crystal; symmetry; case; functional; remark; ΔEf [eV/atom]; experiment
CGeMo2; R3m; -; DFT (PBEsol); -; -0.1; -
In5N6Sc; P3m1; -; DFT (PBEsol); -; -0.3; -
GeMn3; P63/mmc; -; r2SCAN-L; -; -0.1; -
FrLuTe2; P63/mmc; -; r2SCAN+D3(BJ); -; -1.5; -
HfN2O4TiY2; C2; -; MACE-MPA-0 (machine-learned potential); -; -2.8; -
CdH6NaSc; P-6; -; r2SCAN+SOC; -; -0.2; -
CdCu4O6Zn; Pmm2; -; DFT (r2SCAN); -; -0.9; -
NbS3Te3Zr2; Cm; -; r2SCAN+rVV10+SOC; doubtful: it includes the strain energy of another functional's geometry; -1.2; -
chalcopyrite ZnSnP2; I-42d; -; LAK; doubtful: it includes the strain energy of another functional's geometry; -0.3; formation enthalpy = -86.6 kJ/mol, or -0.224 eV/atom
FHOZn; R3m; started as R3m; DFT (PBEsol); -; -1.7; -
In2N4SnZn; I-42m; -; DFT (LDA); -; -0.3; -
SrVF6; R-3m; -; AM05; -; -3.4; -
C2F4Lu3Sc; Cm; -; r2SCAN+SOC; doubtful: it includes the strain energy of another functional's geometry; -2.7; -
Co3RhSi8; Pm-3m; -; DFT (PBEsol); -; -0.6; -
AgHg2InSe3S; Cm; -; DFT (r2SCAN); -; -0.4; -
Al2CsKPb2; P4mm; -; hybrid DFT (HSE06); -; -0.1; -
BeCdHgSe3; P3m1; -; DFT (LDA); -; -0.4; -
BeHg4STe4; Imm2; -; DFT (r2SCAN); -; -0.2; -
Br2FrNa2ORb; I4mm; -; DFT (r2SCAN); -; -1.7; -
SrPd4Ag; F-43m; -; hybrid DFT (HSE06); -; -0.4; -
C4MoNbTa2; P4/mmm; -; hybrid DFT (HSE06); doubtful: it includes the strain energy of another functional's geometry; -0.5; -
SiSr; Pnma; -; PBEsol+SOC; doubtful: it includes the strain energy of another functional's geometry; -0.5; SiSr (Cmcm): formation enthalpy = -103.4 kJ/mol (powder, 298 K, Knudsen effusion mass spectrometry and weight loss)
Cs2SnBrCl3I2; Fmm2; -; SevenNet-0 (machine-learned potential); -; -1.4; -
CaGeIr2Si; I4mm; -; LAK; -; -0.9; -
HfRhCuSi2; I-4m2; -; TM; -; -0.8; -
ordered In1.5Al0.5P; Ibam; -; PET-OMAD-S (machine-learned potential); -; 0.0; -
Cu7Ru; P4/mmm; -; DFT (PBEsol); -; 0.2; -
MoRu5; P-62m; -; PET-OMAD-S (machine-learned potential); -; 0.0; -
Br4Cs3Fr; Cmmm; -; r2SCAN+D3(BJ)+SOC; -; -2.2; -
Fe2InRe; Fm-3m; -; DFT (PBEsol); -; 0.3; -
hexagonal ZrP; P63/mmc; -; MS-B86bl; -; -1.4; -
beta-MoSi2; P6222; -; DFT (r2SCAN); -; -0.4; MoSi2 (I4/mmm): formation enthalpy = -132 kJ/mol, or -0.455 eV/atom (298 K, Knudsen effusion)